Boltzmann equation in the hybrid HSE06 run on vanadium(IV) oxide in I4/m, tetragonal, temperature: 300 (remark: without scattering by spins) finished: HSE06-BTE ⟨κl⟩ at 300 K = 11.99 W/mK, HSE06 lattice thermal conductivity along the least conductive direction at 300 K = 8.72 W/mK, ratio of the largest to the smallest principal lattice thermal conductivity at 300 K calculated with the HSE06 hybrid functional = 2.1 [observed: VO2 (P21/c): thermal conductivity = 3.5 W/(m K) (polycrystal, 99% dense, 295 K, laser flash)]
Boltzmann equation in the hybrid HSE06 run on zirconium orthosilicate in I4_1/amd, tetragonal, temperature: 300 finished: HSE06-BTE ⟨κl⟩ at 300 K = 20.87 W/mK, lattice contribution to the thermal conductivity at 300 K, minimized over direction (Boltzmann equation, HSE06 hybrid functional) = 19.42 W/mK, ratio of largest to smallest principal lattice thermal conductivity at 300 K from the phonon Boltzmann equation at the HSE06 level = 1.22, mean frequency-normalised phonon linewidth at 300 K from HSE06 Boltzmann transport = 0.90 %, proportion of lattice thermal conductivity due to interband phonon tunnelling at 300 K (Boltzmann transport, HSE06) = 2.00 % [observed: thermal conductivity = 0.05 W/(cm K) (zircon, ceramic)]
Boltzmann equation in the hybrid HSE06 run on CaHf4TiCo4PtSb6 in P3m1, temperature: 300 (remark: k-mesh untested) finished: HSE06-BTE ⟨κl⟩ at 300 K = 6.31 W/mK, HSE06 lattice thermal conductivity along the least conductive direction at 300 K = 2.42 W/mK, ratio of the largest to the smallest principal lattice thermal conductivity at 300 K calculated with the HSE06 hybrid functional = 3.4
Boltzmann equation in the hybrid HSE06 run on VPtO4 in Cmmm, orthorhombic, temperature: 300 (remark: without scattering by spins) finished: HSE06-BTE ⟨κl⟩ at 300 K = 50.91 W/mK, lattice contribution to the thermal conductivity at 300 K, minimized over direction (Boltzmann equation, HSE06 hybrid functional) = 32.89 W/mK, ratio of largest to smallest principal lattice thermal conductivity at 300 K from the phonon Boltzmann equation at the HSE06 level = 2.53
Boltzmann equation in the hybrid HSE06 run on SnGa2ZnN4 in I-4, tetragonal, temperature: 300 finished: HSE06-BTE ⟨κl⟩ at 300 K = 64.56 W/mK, lattice contribution to the thermal conductivity at 300 K, minimized over direction (Boltzmann equation, HSE06 hybrid functional) = 64.15 W/mK, ratio of largest to smallest principal lattice thermal conductivity at 300 K from the phonon Boltzmann equation at the HSE06 level = 1.02, mean frequency-normalised phonon linewidth at 300 K from HSE06 Boltzmann transport = 0.32 %, proportion of lattice thermal conductivity due to interband phonon tunnelling at 300 K (Boltzmann transport, HSE06) = 0.13 %
Boltzmann equation in the hybrid HSE06 run on stannite GaZn2CuSe4, temperature: 300 finished: HSE06-BTE ⟨κl⟩ at 300 K = 8.48 W/mK, lattice contribution to the thermal conductivity at 300 K, minimized over direction (Boltzmann equation, HSE06 hybrid functional) = 8.10 W/mK, ratio of largest to smallest principal lattice thermal conductivity at 300 K from the phonon Boltzmann equation at the HSE06 level = 1.14, mean frequency-normalised phonon linewidth at 300 K from HSE06 Boltzmann transport = 1.43 %
Boltzmann equation in the hybrid HSE06 run on CuInCr4S8 in F-43m, temperature: 300 (remark: without scattering by spins) finished: HSE06-BTE ⟨κl⟩ at 300 K = 12.18 W/mK, lattice contribution to the thermal conductivity at 300 K, minimized over direction (Boltzmann equation, HSE06 hybrid functional) = 12.18 W/mK, ratio of largest to smallest principal lattice thermal conductivity at 300 K from the phonon Boltzmann equation at the HSE06 level = 1.00
Boltzmann equation in the hybrid HSE06 run on ordered Mg0.75Cd0.25Se in P-43m, cubic, temperature: 300 finished: HSE06-BTE ⟨κl⟩ at 300 K = 9.60 W/mK, lattice contribution to the thermal conductivity at 300 K, minimized over direction (Boltzmann equation, HSE06 hybrid functional) = 9.60 W/mK, ratio of largest to smallest principal lattice thermal conductivity at 300 K from the phonon Boltzmann equation at the HSE06 level = 1.00, mean frequency-normalised phonon linewidth at 300 K from HSE06 Boltzmann transport = 0.82 %
Boltzmann equation in the hybrid HSE06 run on CuCmO2 in P63/mmc, temperature: 300, grain: 50 (remark: without scattering by spins) finished: HSE06-BTE ⟨κl⟩ at 300 K = 13.76 W/mK, lattice contribution to the thermal conductivity at 300 K, minimized over direction (Boltzmann equation, HSE06 hybrid functional) = 12.86 W/mK, ratio of largest to smallest principal lattice thermal conductivity at 300 K from the phonon Boltzmann equation at the HSE06 level = 1.21, average lattice thermal conductivity at 300 K for a grain size of 50 nm (HSE06) = 4.6 W/mK
Boltzmann equation in the hybrid HSE06 run on normal spinel magnesium gallium oxide, temperature: 300 finished: HSE06-BTE ⟨κl⟩ at 300 K = 22.40 W/mK, HSE06 lattice thermal conductivity along the least conductive direction at 300 K = 22.4 W/mK, ratio of largest to smallest principal lattice thermal conductivity at 300 K from the phonon Boltzmann equation at the HSE06 level = 1.00, mean frequency-normalised phonon linewidth at 300 K from HSE06 Boltzmann transport = 1.49 %, proportion of lattice thermal conductivity due to interband phonon tunnelling at 300 K (Boltzmann transport, HSE06) = 3.65 % [observed: thermal conductivity = 16.26 W/(m K) (spinel, single crystal, 298 K)]
Boltzmann equation in the hybrid HSE06 run on post-perovskite PtCaO3, temperature: 300 finished: HSE06-BTE ⟨κl⟩ at 300 K = 26.69 W/mK, HSE06 lattice thermal conductivity along the least conductive direction at 300 K = 11.57 W/mK, ratio of the largest to the smallest principal lattice thermal conductivity at 300 K calculated with the HSE06 hybrid functional = 4, mean fractional phonon linewidth ⟨Γ/ω⟩ at T = 300 K from HSE06 = 0.8 %, proportion of lattice thermal conductivity due to interband phonon tunnelling at 300 K (Boltzmann transport, HSE06) = 0.72 %
Boltzmann equation in the hybrid HSE06 run on SnHfO4 in Cmmm, orthorhombic, temperature: 300 finished: HSE06-BTE ⟨κl⟩ at 300 K = 33.81 W/mK, HSE06 lattice thermal conductivity along the least conductive direction at 300 K = 25.5 W/mK, ratio of largest to smallest principal lattice thermal conductivity at 300 K from the phonon Boltzmann equation at the HSE06 level = 1.88, mean frequency-normalised phonon linewidth at 300 K from HSE06 Boltzmann transport = 1.03 %, proportion of lattice thermal conductivity due to interband phonon tunnelling at 300 K (Boltzmann transport, HSE06) = 1.08 %
Boltzmann equation in the hybrid HSE06 run on W6HgO18 in P6, hexagonal, temperature: 300 finished: HSE06-BTE ⟨κl⟩ at 300 K = 5.00 W/mK, lattice contribution to the thermal conductivity at 300 K, minimized over direction (Boltzmann equation, HSE06 hybrid functional) = 3.13 W/mK, ratio of largest to smallest principal lattice thermal conductivity at 300 K from the phonon Boltzmann equation at the HSE06 level = 2.79, mean frequency-normalised phonon linewidth at 300 K from HSE06 Boltzmann transport = 1.66 %, proportion of lattice thermal conductivity due to interband phonon tunnelling at 300 K (Boltzmann transport, HSE06) = 9.68 %
Boltzmann equation in the hybrid HSE06 run on TaLiO2 in R3m, rhombohedral, temperature: 300, grain: 20 finished: HSE06-BTE ⟨κl⟩ at 300 K = 21.79 W/mK, lattice contribution to the thermal conductivity at 300 K, minimized over direction (Boltzmann equation, HSE06 hybrid functional) = 5.87 W/mK, ratio of largest to smallest principal lattice thermal conductivity at 300 K from the phonon Boltzmann equation at the HSE06 level = 5.06, mean frequency-normalised phonon linewidth at 300 K from HSE06 Boltzmann transport = 2.48 %, proportion of lattice thermal conductivity due to interband phonon tunnelling at 300 K (Boltzmann transport, HSE06) = 0.71 %, average lattice thermal conductivity at 300 K for a grain size of 20 nm (HSE06) = 8.3 W/mK
Boltzmann equation in the hybrid HSE06 run on Ti2Ta2O9 in C2/m, temperature: 300 finished: HSE06-BTE ⟨κl⟩ at 300 K = 4.37 W/mK, HSE06 lattice thermal conductivity along the least conductive direction at 300 K = 1.70 W/mK, ratio of the largest to the smallest principal lattice thermal conductivity at 300 K calculated with the HSE06 hybrid functional = 4.1, mean fractional phonon linewidth ⟨Γ/ω⟩ at T = 300 K from HSE06 = 6.3 %, proportion of lattice thermal conductivity due to interband phonon tunnelling at 300 K (Boltzmann transport, HSE06) = 18.87 %
Boltzmann equation in the hybrid HSE06 run on Li2VO2F in P-3m1, temperature: 300 (remark: without scattering by spins) finished: HSE06-BTE ⟨κl⟩ at 300 K = 6.32 W/mK, lattice contribution to the thermal conductivity at 300 K, minimized over direction (Boltzmann equation, HSE06 hybrid functional) = 3.07 W/mK, ratio of largest to smallest principal lattice thermal conductivity at 300 K from the phonon Boltzmann equation at the HSE06 level = 2.65